First-principles data

According to PBE+D3(BJ), AlAs has a Vickers hardness (empirical estimate) of 6.069 GPa, a longitudinal speed of sound in a polycrystal of 5.848 km/s, a transverse speed of sound in a polycrystal of 3.293 km/s and an elastic Debye temperature of 384.5 K. Measurements on it find a microindentation hardness of 5 GPa (sphalerite, 50 g load), a longitudinal speed of sound of 5.7 km/s (approximate, derived from GaAs/AlAs superlattice line frequencies with elastic model, along growth axis, Raman folded acoustic phonons) and a Debye temperature of 417 K (cubic, 300 K).
At the r2SCAN level, InAlB₂Sb₄ (space group P-4m2) (1/1 SL) shows a volume of 24.8 Å³ per atom.
At the AM05 level, AlTi (space group P-6m2) (1/1 SL) shows a Drude plasma energy (mean over directions) of 4.742 eV, a Drude plasma energy (in the basal plane) of 5.205 eV, a Drude plasma energy (along c) of 3.644 eV, a resistivity times mean free path, ρλ (mean over directions) of 7.579 10⁻¹⁶ Ω m², a resistivity times mean free path, ρλ (in the basal plane) of 6.436 10⁻¹⁶ Ω m² and a resistivity times mean free path, ρλ (along c) of 11.76 10⁻¹⁶ Ω m².
According to PET-OMat-S+D3(BJ) (machine-learned potential), Sn₂MgI₃Br₃ (space group P-31m) (2/2 SL) has an elastic constant C44 of 16.80 GPa, a Poisson's ratio (Hill average) of 0.338, a longitudinal speed of sound in a polycrystal of 3.046 km/s, a transverse speed of sound in a polycrystal of 1.506 km/s and an elastic Debye temperature of 154.7 K.
At the PET-OMAD-S (machine-learned potential) level, TiTa₂CN₂ (space group Pm) shows a volume of 11.1 Å³ per atom.
According to PW91, WTaN₂ (space group P-6m2) has a density of states within about 0.4 eV of the Fermi level of 0.401 states/eV per atom.
According to MACE-MPA-0 (machine-learned potential), GaScO₃ (space group P6₃/mmc) has a formation energy of -2.84 eV per atom.
According to LDA, a nanosheet of GeSb₂Te₄ has a computed smallest direct gap of 0.534 eV.
At the PBEsol level, AlTaTi₂C₂ (space group P6₃/mmc) shows a lattice constant a of 3.090 Å, a lattice constant c of 18.52 Å, a density of 7.106 g/cm³, a mean distance to the nearest neighbour of 2.235 Å and a mean distance from Al to its 12 nearest neighbours of 2.972 Å.
At the LAK level, HgPtMgSi (space group P6₃mc) (remark: doubtful) shows a density of states within about 0.4 eV of the Fermi level of 0.369 states/eV per atom.
At the r2SCAN level, Ni₂Co₂Si₃Ge (space group Pm) shows a density of states within about 0.4 eV of the Fermi level of 0.344 states/eV per atom.
At the PBE level, Ni₂PtPdGe₄ (space group Pm) (1/1 SL) shows a mean distance from Pt to its 10 nearest neighbours of 2.726 Å and a mean distance from Pd to its 10 nearest neighbours of 2.731 Å.
At the PBE level, ordered Cs₀.₅Rb₀.₅O (space group Pmmm) (2/2 SL) (remark: doubtful: it includes the strain energy of another functional's geometry) shows a formation energy of -0.92 eV per atom.
According to PBE, ordered ZnSe₀.₅Te₀.₅ (space group P3m1) has an electron effective mass of 0.08 electron masses.
According to PBE+D3(BJ), a nanosheet of ordered In₀.₅Ga₀.₅O (remark: doubtful) has an electron affinity of 6.52 eV.
At the PET-OMat-S+D3(BJ) (machine-learned potential) level, GaIn₃Te₂S₂ (space group P3m1) shows a formation energy of -0.42 eV per atom.
According to PBE, ZrN (space group P6₃/mmc) has a volume of 12.1 Å³ per atom. In the lab, ZrN (Fm-3m) shows a volume of 11.99 Å³/atom (diffraction).
At the revPBE level, MnP-type PtGe (remark: doubtful: it includes the strain energy of another functional's geometry) shows a formation energy of -0.45 eV per atom. Experimentally, it has a formation enthalpy of -91 kJ/mol (by direct synthesis calorimetry).
According to LDA, a nanosheet of ordered GaTe₀.₅Se₀.₅ (2L, parallel, top-layer Te over bottom-layer Ga) (remark: doubtful) has an ionization energy of 5.67 eV.
According to LDA (VWN), IrRu (space group P4/mmm) (1/1 SL) has a density of states within about 0.4 eV of the Fermi level of 0.961 states/eV per atom, a Drude plasma energy (mean over directions) of 9.742 eV, a Drude plasma energy (in the basal plane) of 9.811 eV, a Drude plasma energy (along c) of 9.603 eV, a resistivity times mean free path, ρλ (mean over directions) of 3.990 10⁻¹⁶ Ω m² and a resistivity times mean free path, ρλ (in the basal plane) of 3.911 10⁻¹⁶ Ω m².
At the PBE+D3(BJ) level, a nanosheet of MoSSe (bilayer, parallel stacking, S above a hollow site) (remark: doubtful) shows an electron affinity of 3.57 eV.
At the r²SCAN+rVV10 level, a nanosheet of ScGe₂SbS₅ (2L, parallel, top-layer S over bottom-layer Sc) (remark: doubtful) shows a work function of 6.53 eV.
According to MACE-MPA-0 (machine-learned potential), Cd₃MgSe₂S₂ (space group P-42m) (2/2 SL) has a shear modulus (Hill average) of 14.63 GPa and a Young's modulus (Hill average) of 39.63 GPa.
At the MACE-MPA-0 (machine-learned potential) level, Cu₂NiCo (space group P2/m) (1/1 SL) shows a bulk modulus of 164 GPa.
According to PET-OMat-S (machine-learned potential), CoFeMn (space group I4mm) has a bulk modulus of 131 GPa.
According to r2SCAN, MoTiSSe₂Te (space group Pm) (1/1 SL) has a density of states within about 0.4 eV of the Fermi level of 0.296 states/eV per atom.
At the SevenNet-l3i5 (machine-learned potential) level, BaPBr (space group Cc) (remark: doubtful: it relaxed to a cell whose proportions differ from the given one's by over 8%) shows a bulk modulus of 28 GPa.
According to LDA, a sheet of WSSe (two layers, parallel, S over a hollow) (remark: doubtful) has an ionization energy of 4.55 eV.
According to rev-vdW-DF2, Lu2Au2SnGe (space group P3m1) (2 + 2 superlattice) has a density of states within about 0.4 eV of the Fermi level of 0.187 states/eV per atom.
At the r2SCAN level, Sn₂Cu₂AuAg (space group P4/mmm) (2/2 SL) shows a formation energy of 0.01 eV per atom.
At the RPBE level, Mo₂NbW (space group Fm-3m) (remark: doubtful: it includes the strain energy of another functional's geometry) shows a formation energy of -0.11 eV per atom.
At the r2SCAN level, V₄C₂AsP (space group P-3m1) (2/2 SL) shows a density of 6.067 g/cm³, a mean distance to the nearest neighbour of 2.168 Å, a lattice constant a of 3.088 Å, a lattice constant c of 22.11 Å, a mean distance from As to its 6 nearest neighbours of 2.531 Å and a mean distance from P to its 6 nearest neighbours of 2.415 Å.